Calculated properties

At the TM level, tetragonal ordered Mg<sub>0.5</sub>Zn<sub>0.5</sub>C<sub>2</sub>N<sub>2</sub>S<sub>2</sub> (space group I-4, tetragonal) (remark: doubtful: it relaxed to a cell whose proportions differ from the given one's by over 8%) shows a computed band gap E<sub>g</sub> of 3.87 eV. At the HSE06 hybrid DFT level, tetragonal C1 Co2 Ru1 Sc1 (space group P4/mmm, tetragonal) (remark: doubtful) shows a mean atomic volume of 12.1 Å³ per atom. According to DFT (PBEsol), cubic Ag1 Zn1 Zr6 (space group Pm-3, cubic) has an intrinsic resistivity at 300 K of 64.3 μΩ cm. At the HSE06 hybrid DFT level, rhombohedral Ba1 Ca2 O6 Se1 (space group R-3, rhombohedral) (+2% (0001) biaxial strain) shows a mean atomic volume of 14.6 Å³ per atom. According to r2SCAN meta-GGA, rhombohedral Al1 As4 B3 (space group R3m, rhombohedral) has a computed band gap E<sub>g</sub> of 0.37 eV. At the vdW-DF2 level, hexagonal Te1 Ti1 (space group P-6m2, hexagonal) shows a mean atomic volume of 23.7 Å³ per atom. When Te1 Ti1 (P63/mmc) is measured, the volume is 20.34 Å³/atom (diffraction). According to r2SCAN meta-GGA, BaZrPt (space group P4/nmm) has an a-axis length of 4.820 Å, a c of 7.444 Å, a calculated density of 8.135 g/cm³ and an average nearest-neighbour interatomic distance of 2.942 Å. According to r2SCAN meta-GGA, trigonal Ce1 Co2 Mg1 P2 (space group P-3m1, trigonal) has a lowest zone-center optical phonon frequency (negative if imaginary) of 112.2 1/cm. According to PET-OMat-S (machine-learned potential), orthorhombic Ru1 W5 (space group Cmmm, orthorhombic) has a B<sub>0</sub> of 281 GPa. According to HSE06 hybrid DFT, orthorhombic Cu6 S4 Se4 Sn1 W1 (space group Imm2, orthorhombic) has a lowest zone-center optical phonon frequency (negative if imaginary) of 49.44 1/cm. At the DFT (PBEsol) level, antiperovskite La<sub>3</sub>InO shows a mean atomic volume of 25.2 Å³ per atom. At the DFT (PBEsol) level, orthorhombic ordered Ta<sub>0.5</sub>Nb<sub>0.5</sub>PO<sub>5</sub> (space group Amm2, orthorhombic) shows a lowest zone-center optical phonon frequency (negative if imaginary) of 48.44 1/cm, a mean high-frequency relative permittivity of 3.777 and a static refractive index n(0) averaged over directions of 1.944.